Crystal & Symmetry & System & Theory & Remark & Result & experiment \\
\hline
trigonal InAl5N5As & P3m1 & Si_In center, 1 in every 4 substituted & r²SCAN & - & ΔE_sub -2.66 eV & - \\
rhombohedral Na2ScAgCl6 & R3 & - & r²SCAN & - & calculated largest eigenvalue gap in the neighborhood of the Fermi level 3.358 eV; calculated electronic gap between occupied and empty levels 3.358 eV & - \\
Zn2Ga3Al3 & Immm & - & SevenNet-0 (machine-learned potential) & without LO-TO splitting & top zone-centre optical mode 174 cm^-1 & - \\
orthorhombic SrPdIn & Pnma & - & SOGGA & - & calculated band gap 0.00 eV & - \\
tetragonal Sc5Pt4Sn & P4/mmm & (101) slab, 12.8 Å thick film & r²SCAN & - & E_surf 1.58 J/m^2 & - \\
BaMg2Ag2Ga2 & R-3m & (10-11) surface, 7.8 Å film & r²SCAN & - & average DOS within approximately ±0.2 eV of the Fermi level 0.534 states/eV per atom & - \\
tetragonal MgLa2Co2 & P4/mbm & (100) slab, 10.9 Å thick film & PBEsol & - & electron work function 2.31 eV & - \\
InAl3As3Sb & P3m1 & - & PBEsol & without LO-TO splitting & top zone-centre optical mode 368 cm^-1 & - \\
monoclinic IrNiSe4 & C2/m & ultrathin sheet, 2L & HSE06+D3(BJ) & - & average DOS within approximately ±0.2 eV of the Fermi level 0.423 states/eV per atom & - \\
cubic ZrNbMn4 & F-43m & neutral Mn_Zr center, 24-atom host supercell & r²SCAN & - & average DOS within approximately ±0.4 eV of the Fermi level 0.928 states/eV per atom; spin polarization ratio near the Fermi energy 22.23 %; total magnetic moment per cell 25.73 μB; maximum atom-resolved spin moment 3.587 μB & - \\
Ti3Mo2Zn & - & (101) film, about 9 Å thick ({310} on the underlying cubic axes) & SCAN+rVV10 & - & average DOS within approximately ±0.2 eV of the Fermi level 1.040 states/eV per atom & - \\
Y2Sc2AlN5 & C2/m & (110) surface, 12.1 Å film & WC & - & E_vac − E_CBM 1.74 eV & - \\
orthorhombic Li2CdGeS4 & Pmn21 & (010) slab, 13.6 Å thick film & HSEsol & - & calculated Eg (direct) 3.550 eV & bulk Li2CdGeS4 (Pmn21): band gap = 3.1 eV (powder, diffuse reflectance) \\
rhombohedral Ti6WO12 & R-3 & (10-11) slab, 11.3 Å thick film & PBEsol & - & maximum atom-resolved spin moment 0.335 μB & - \\
orthorhombic LaRu2B2 & Fddd & - & PBEsol & - & compression modulus 182 GPa & - \\
CaAlB3O7 & Cmme & Zn substituting for Al, 1 in 4 & HSE06 & - & ΔE_sub 6.54 eV & - \\
orthorhombic Ti2GaGe3 & Amm2 & (010) slab, 10.9 Å thick film & r2SCAN+SOC & - & average DOS within approximately ±0.2 eV of the Fermi level 0.559 states/eV per atom & - \\
rhombohedral Y4SeS2 & R-3m & - & PBEsol & - & atomic volume 23.2 A^3/atom & - \\
rhombohedral ordered Mg0.25Cd0.25Zn0.5Te & R3m & (11-20) slab, 8.8 Å thick film & PBEsol & - & E_surf 0.29 J/m^2 & - \\
Hf2SnGeO8 & Pm & Ta substituting for Sn, 1 in 4 & r2SCAN+D3(BJ)-ATM & - & ΔE_sub -2.57 eV & - \\
rhombohedral Rh3Cu & R-3m & - & r2SCAN+SOC & doubtful: it includes the strain energy of another functional's geometry & E_f 0.03 eV per atom & - \\
orthorhombic Fe2NiTe2 & Ibam & ultrathin sheet, 1 layer thick & HSE06+D3(BJ) & - & electron work function 4.43 eV & - \\
rhombohedral CaAg2Ga & R-3m & - & PET-OMat-S (machine-learned potential) & - & lowest zone-centre optic mode frequency (negative when imaginary) 15.50 cm^-1 & - \\
trigonal potassium hexahydridosilicate & P-3m1 & (11-20) slab, 7.9 Å thick film & HISS & - & calculated Eg (direct) 2.669 eV & - \\